According to PBE, willemite-II Si3N4 (-3% isotropic strain within the (111) plane) (remark: without LO-TO splitting) has a highest phonon wavenumber at q = 0 (without LO–TO splitting) of 975 1/cm. In the lab, unstrained Si3N4 (beta, P63/m) shows a highest zone-centre phonon of 1045 cm⁻¹ (ceramic, 300 K, micro-Raman).

At the PET-OMat-S (machine-learned potential) level, beta-SiC (+3% biaxial strain parallel to (001), zero out-of-plane strain) (remark: without LO-TO splitting) shows a highest phonon wavenumber at q = 0 (without LO–TO splitting) of 725 1/cm. When unstrained SiC (3C (zinc blende), F-43m) is measured, the highest zone-centre phonon is 797.5 cm⁻¹ (292 K, FTIR reflectance).

At the LDA level, CdI2-type NiTe2 (remark: without LO-TO splitting) shows a highest phonon wavenumber at q = 0 (without LO–TO splitting) of 226 1/cm.

According to PBEsol, sodium silver oxide (NaAgO2) [C2/m, no. 12] ([010]–[100] shear strain: +3%) (remark: without LO-TO splitting) has a highest phonon wavenumber at q = 0 (without LO–TO splitting) of 579 1/cm.

At the PBE level, a sheet of WMoTe4 (remark: without LO-TO splitting) shows a highest phonon wavenumber at q = 0 (without LO–TO splitting) of 273 1/cm.

At the SevenNet-0 (machine-learned potential) level, NaSn2 [Fd-3m] (remark: without LO-TO splitting) shows a highest phonon wavenumber at q = 0 (without LO–TO splitting) of 175 1/cm.

According to PBE+D3, ordered AlSe0.5S0.5 [P-6m2, no. 187] (remark: without LO-TO splitting) has a highest phonon wavenumber at q = 0 (without LO–TO splitting) of 482 1/cm.

At the revPBE level, kesterite-type SnZnCu2S4 (remark: without LO-TO splitting) shows a highest phonon wavenumber at q = 0 (without LO–TO splitting) of 315 1/cm. As measured, it has a highest zone-centre phonon of 352 cm⁻¹ (single crystal, polarised Raman scattering).

According to SevenNet-0 (machine-learned potential), the Ta-Ag-Co compound TaAgCo2 [P4/mmm, no. 123] (remark: without LO-TO splitting) has a highest phonon wavenumber at q = 0 (without LO–TO splitting) of 186 1/cm.

According to SevenNet-0 (machine-learned potential), tetragonal TiBaO3 [P4mm, no. 99] (+3% biaxial strain parallel to (100), zero out-of-plane strain) (remark: without LO-TO splitting) has a highest phonon wavenumber at q = 0 (without LO–TO splitting) of 654 1/cm. In experiments on unstrained TiBaO3 (tetragonal perovskite, P4mm), the highest zone-centre phonon is 520 cm⁻¹ (powder, 300 K, Raman spectroscopy).

At the PET-OMAD-S (machine-learned potential) level, sodium copper scandium telluride (NaCuSc2Te4) [P4/mmm, no. 123] (remark: without LO-TO splitting) shows a highest phonon wavenumber at q = 0 (without LO–TO splitting) of 254 1/cm.

At the PBEsol level, the Ta-W compound TaW2 [Fmmm, no. 69] (+1.5% isotropic strain within the (001) plane) (remark: without LO-TO splitting) shows a highest phonon wavenumber at q = 0 (without LO–TO splitting) of 196 1/cm.

At the PBEsol level, YAgSTe [Pmm2] (remark: without LO-TO splitting) shows a highest phonon wavenumber at q = 0 (without LO–TO splitting) of 325 1/cm.

At the Stillinger-Weber (force field) level, CdHgTe2 [P-4m2] (at 2 GPa) (remark: without LO-TO splitting) shows a highest phonon wavenumber at q = 0 (without LO–TO splitting) of 202 1/cm.

At the PBE level, MgHfN2 [I-42d] (remark: without LO-TO splitting) shows a highest phonon wavenumber at q = 0 (without LO–TO splitting) of 741 1/cm.

According to PET-MAD-S 1.6 (machine-learned potential), ordered Ga0.4Al0.6P0.8As0.2 [R3m, no. 160] (remark: without LO-TO splitting) has a highest phonon wavenumber at q = 0 (without LO–TO splitting) of 474 1/cm.

At the PET-OMat-S (machine-learned potential) level, the Mn-Fe-Co-Ni compound MnFe3Co2Ni2 [Fmmm, no. 69] (remark: without LO-TO splitting) shows a highest phonon wavenumber at q = 0 (without LO–TO splitting) of 297 1/cm.

According to PET-OMat-S (machine-learned potential), gold oxide (AuO2) [Fd-3m, no. 227] (remark: without LO-TO splitting) has a highest phonon wavenumber at q = 0 (without LO–TO splitting) of 467 1/cm.

At the WC level, Si [Ia-3, no. 206] (remark: without LO-TO splitting) shows a highest phonon wavenumber at q = 0 (without LO–TO splitting) of 455 1/cm. Measurements on Si (diamond, Fd-3m) find a highest zone-centre phonon of 520.2 cm⁻¹ (single crystal, 298 K, Raman scattering).

At the PBE level, a 2D sheet of zirconium tin sulfide (ZrSnS4) (remark: without LO-TO splitting) shows a highest phonon wavenumber at q = 0 (without LO–TO splitting) of 336 1/cm.

According to PBEsol, MoNi [P4/mmm] (+1.6% biaxial strain in the (001) plane) (remark: without LO-TO splitting) has a highest phonon wavenumber at q = 0 (without LO–TO splitting) of 232 1/cm.

At the PBE level, scandium copper gallium oxide (ScCu2GaO4) [P2/m, no. 10] (in the unit cell of ScCu2InO4) (remark: without LO-TO splitting) shows a highest phonon wavenumber at q = 0 (without LO–TO splitting) of 590 1/cm.

According to MACE-MPA-0 (machine-learned potential), Sc2GeSiO7 [Cm, no. 8] (remark: without LO-TO splitting) has a highest phonon wavenumber at q = 0 (without LO–TO splitting) of 1013 1/cm.

According to MACE-MPA-0+D3(BJ) (machine-learned potential), hexagonal GaS (+2% isotropic strain within the (0001) plane) (remark: without LO-TO splitting) has a highest phonon wavenumber at q = 0 (without LO–TO splitting) of 340 1/cm. As measured, unstrained GaS (layered hexagonal, P63/mmc) has a highest zone-centre phonon of 359 cm⁻¹ (Raman spectroscopy).

According to PET-MAD-S 1.6 (machine-learned potential), ordered Hf0.5Zr0.25Ti0.25N [Cm, no. 8] (remark: without LO-TO splitting) has a highest phonon wavenumber at q = 0 (without LO–TO splitting) of 559 1/cm.

At the PBEsol level, cubic ZrBaO3 [Pm-3m, no. 221] (relaxed from R3m) (remark: without LO-TO splitting) shows a highest phonon wavenumber at q = 0 (without LO–TO splitting) of 502 1/cm. In the lab, ZrBaO3 (Pm-3m) shows a highest zone-centre phonon of 516 cm⁻¹ (cubic perovskite, single crystal, infrared reflectivity with Kramers-Kronig analysis).

At the GFN1-xTB (tight binding) level, ordered W0.5Mo0.5Se2 [P-6m2, no. 187] (+3% isotropic strain within the (0001) plane) (remark: without LO-TO splitting) shows a highest phonon wavenumber at q = 0 (without LO–TO splitting) of 291 1/cm.

At the rVV10 level, rocksalt ZrN [Fm-3m, no. 225] (remark: without LO-TO splitting) shows a highest phonon wavenumber at q = 0 (without LO–TO splitting) of 466 1/cm.

At the SevenNet-0 (machine-learned potential) level, titanium hafnium niobium oxide (TiHf2NbO8) [Pmmm, no. 47] (remark: without LO-TO splitting) shows a highest phonon wavenumber at q = 0 (without LO–TO splitting) of 720 1/cm.

At the PBE level, BaCO3 [R3m, no. 160] (remark: without LO-TO splitting) shows a highest phonon wavenumber at q = 0 (without LO–TO splitting) of 1375 1/cm. When BaCO3 (Pnma) is measured, the highest zone-centre phonon is 1520 cm⁻¹ (unpolarised Raman).

According to PET-OMAD-S (machine-learned potential), tantalum germanide (TaGe2) [I4/mmm, no. 139] (at a pressure of 3 GPa) (remark: without LO-TO splitting) has a highest phonon wavenumber at q = 0 (without LO–TO splitting) of 220 1/cm.

According to SevenNet-0 (machine-learned potential), HfTiN2 [P-3m1] (remark: without LO-TO splitting) has a highest phonon wavenumber at q = 0 (without LO–TO splitting) of 639 1/cm.